δ′-niobium nitride [P63/mmc], P = 2.5 GPa by PET-OMAD-S (machine-learned potential) -> volume 10.4 Å³/atom [observed: NbN (P63/mmc) at ambient pressure: volume = 10.55 Å³/atom (diffraction)]
monoclinic ordered Sr0.5Ca0.5I0.75Br1.25 [Cm] by HSE06+D3 -> highest zone-centre vibration of the computed cell 206.3 cm⁻¹, energy of mixing from SrCaI4 and SrCaBr4 in the P2/m structure 2.779 meV/atom
hexagonal LaCu3Al2 [P6/mmm] by HSE06 hybrid DFT -> calculated band gap 0.00 eV
cubic MgO (magnesium oxide) [Fm-3m], under uniaxial strain of +1% in the [001] direction by DFT-LDA -> volume 9.1 Å³/atom [observed: unstrained MgO (Fm-3m): volume = 9.31 Å³/atom (296 K, diffraction)]
monoclinic Mg2BeHg3Se3Te3 [Cm] by HSE06 hybrid DFT -> volume 29.0 Å³/atom
BaSrZnSb2 [Cmc21] by r2SCAN meta-GGA -> electron effective mass 0.28 m_e
tetragonal AgCd2AlTe4 [I-42m] by HSE06 hybrid DFT -> volume 33.0 Å³/atom
tetragonal AlB4N5 [I-4], P = 6 GPa by DD-RSH-CAM -> calculated band gap 6.15 eV
monoclinic Sr2AgAuO4 [C2/m] by r2SCAN meta-GGA -> highest zone-centre vibration of the computed cell 551.2 cm⁻¹, energy of mixing from SrAuO2 and SrAgO2 in the C2/m structure 26.44 meV/atom
AlPS4 [I-4], -3% biaxial strain in the (001) plane, other dimensions held by HSE06 hybrid DFT -> calculated smallest direct gap 3.797 eV
triclinic AuAsSe4 [P-1] by rVV10 -> volume 29.2 Å³/atom
orthorhombic ordered Ga0.625Al0.375Sb0.5As0.5 [Amm2] by B1WC -> calculated band gap 0.93 eV
MgIn2SiO6 [R-3] by WC -> calculated smallest direct gap 1.988 eV
Ti4V2C3 [P31m] by HSE06 hybrid DFT -> formation energy -0.67 eV/atom
rhombohedral Pb4Hg2SnTe7 [R3m] by DFT (PBEsol) -> volume 31.2 Å³/atom
Ti3NbMoGe3 [P4mm] by HSE12s -> density of states within about 0.2 eV of the Fermi level 0.309 states/eV per atom, spin polarisation near the Fermi level 13.08 %, largest spin moment on one atom 0.897 μB
InGa6As5Sb2 [Imm2] by r²SCAN+rVV10+SOC (remark: doubtful: the gap is so narrow that the bands may be crossed or inverted) -> calculated smallest direct gap 0.114 eV
SnH4 [C2/c], at 8 GPa by HSE06+BSE -> refractive index at 589 nm with excitons 2.414
hexagonal Ti2MoC2Si [P63mc] by r2SCAN meta-GGA -> lattice constant a 3.071 Å, lattice constant c 17.40 Å, density 5.696 g/cm³, mean distance to the nearest neighbour 2.200 Å
monoclinic Cd4MgZnSe5Te [Cm], -3% (001) biaxial strain by HSE06 hybrid DFT -> calculated smallest direct gap 1.573 eV, energy relative to the unstrained cell 11.20 meV/atom, mean in-plane stress, positive in tension -2.134 GPa
tetragonal TiMnAlGa [I4/mmm] by r2SCAN meta-GGA (remark: doubtful) -> shear modulus (Hill average) 71.90 GPa, Young's modulus (Hill average) 175.9 GPa, highest zone-centre vibration of the computed cell 313.3 cm⁻¹, energy of mixing from TiMnAl2 and TiMnGa2 in the P4/mmm structure -3.118 meV/atom, Poisson's ratio (Hill average) 0.223, longitudinal speed of sound in a polycrystal 6.016 km/s
LaCuGe2 [R-3m] by HSE06 hybrid DFT -> density of states within about 0.2 eV of the Fermi level 0.196 states/eV per atom, mean Fermi velocity 5.297 10⁵ m/s, elastic constant C11 129.8 GPa, elastic constant C12 69.22 GPa, elastic constant C13 56.45 GPa, elastic constant C33 134.9 GPa
Hf2N2S [P-3m1], +2.25% uniaxial strain along [0001], other dimensions held by HSE06 hybrid DFT -> calculated smallest direct gap 2.852 eV
trigonal Ga3Al3P2Sb4 [P3m1], under uniaxial strain of +1.5% in the [11-20] direction by r2SCAN meta-GGA -> lowest optical phonon at the zone centre (negative if imaginary) 32.89 cm⁻¹